CoFe2O4 (Fd-3m), at 20 GPa by LDA -> average DOS within approximately ±0.4 eV of the Fermi level 0.875 states/eV per atom, spin polarization P close to the Fermi level -77.33 %, largest single-site spin moment (m_max) 2.027 μB
ordered GeSe0.5Te0.5, free-standing 2D crystal, +2% in-plane biaxial strain by r2SCAN+rVV10 -> m_h* (harmonic average over directions) 0.220 m0, strain energy per atom 5.738 meV per atom, mean normal membrane stress (tension positive) 2.142 N/m
Mn2Rh3Ni3 (P-4m2) by MACE-MPA-0 (machine-learned potential) -> bulk modulus B 194 GPa
ordered Mg0.25Cd0.75S (No. 38), -4.5% [001] uniaxial strain by LDA -> atomic volume 23.2 Å^3/atom
hafnium tin sulfide HfSn3S8 (No. 115) by SevenNet-0 (machine-learned potential) -> atomic volume 23.3 Å^3/atom
strontium indium phosphide SrIn2P2 (No. 194), +3% axial strain along [0001] at fixed cross-section by MACE-MPA-0 (machine-learned potential) -> strain energy per atom 6.972 meV per atom, tension-positive uniaxial stress 2.732 GPa
hexagonal diamond Si (No. 194) by PBE -> longitudinal wave velocity of the polycrystalline aggregate 8.653 km/s, speed of sound (shear waves, polycrystal) 5.189 km/s, Debye characteristic temperature from elastic data 624.4 K [experimental value: Si (Fd-3m): longitudinal speed of sound = 9.05 km/s, transverse speed of sound = 5.39 km/s (single crystal), Debye temperature = 630 K (approximate, rounded value)]
H2CdO2, free-standing 2D crystal, +1% in-plane biaxial strain by PBEsol -> strain energy per atom 0.586 meV per atom, mean normal membrane stress (tension positive) 0.672 N/m
intermetallic Mn3FeNi4 (No. 123) by PET-OMat-S (machine-learned potential) -> bulk modulus B 145 GPa
vanadium oxide VO2 (No. 141), pressure: 3 GPa by PBE -> magnetic moment per atom 0.33 Bohr magnetons per atom
Al2B4N5As (No. 38) by PET-MAD-S 1.6+D3(BJ) (machine-learned potential) -> minimum optical phonon frequency ω_min at the Γ point (imaginary modes negative) -172.2 cm^-1
zinc-blende GaAs (F-43m) by Tersoff (force field) -> atomic volume 22.6 Å^3/atom [experimental value: volume = 22.59 Å³/atom (diffraction)]